DFT results

r²SCAN run on manganese gallium germanide MnGaGe (space group P4/nmm), spins alternating (110) planes finished: magnetization M = 0.00 μ_B/atom [experiment: MnGaGe (P4/nmm): net moment 0.553 μB/atom (at 4.2 K, from the saturation magnetisation)]
PBEsol+SOC run on beta1-potassium hexafluorouranate(IV) finished: magnetization M = 0.18 μ_B/atom
r²SCAN+SOC run on Co-Ni-Ga compound CoNi2Ga (space group P4/mmm), -3% biaxial strain in the (001) plane finished: magnetization M = 0.54 μ_B/atom
r²SCAN+rVV10 run on Fe-Ni compound Fe3Ni7 (space group C2/m), +4.5% biaxial strain in the (001) plane finished: magnetization M = 1.45 μ_B/atom [experiment: unstrained Fe0.3Ni0.7 (alloy, Fm-3m): saturation moment per atom 1.26 μB (magnetisation)]
SOGGA run on Cr4Al11 (space group P-1), at 8 GPa (remark: doubtful: the cells may differ in a second way, such as a distortion that only some of them made, so their differences needn't come from the stated change) finished: magnetization M = 0.00 μ_B/atom
rev-vdW-DF2+SOC run on EuOBr (space group P4/nmm) finished: magnetization M = 1.99 μ_B/atom
PBEsol+SOC run on sodium cobalt oxide Na4Co7O16 (space group P21) finished: magnetization M = 0.41 μ_B/atom
BEEF-vdW run on Hf-Fe-Co compound Hf3FeCo2 (space group P-3m1), +6.75% shear strain between [11-20] and [1-100] finished: magnetization M = 0.33 μ_B/atom
HSE run on ruthenium chromium antimonide RuCrSb2 (space group Pmc21) finished: magnetization M = 0.81 μ_B/atom
HSE run on potassium nickel gallium fluoride KNiGaF6 (space group P312), spins parallel finished: magnetization M = 0.22 μ_B/atom
GGA-PBEsol run on TaRhCoZn (space group F-43m), +1.2% biaxial strain in the (110) plane finished: magnetization M = 0.15 μ_B/atom
SOGGA run on TiMoS2Te2 (space group P-6m2), on the lattice of ZrMoS2Te2 finished: magnetization M = 0.03 μ_B/atom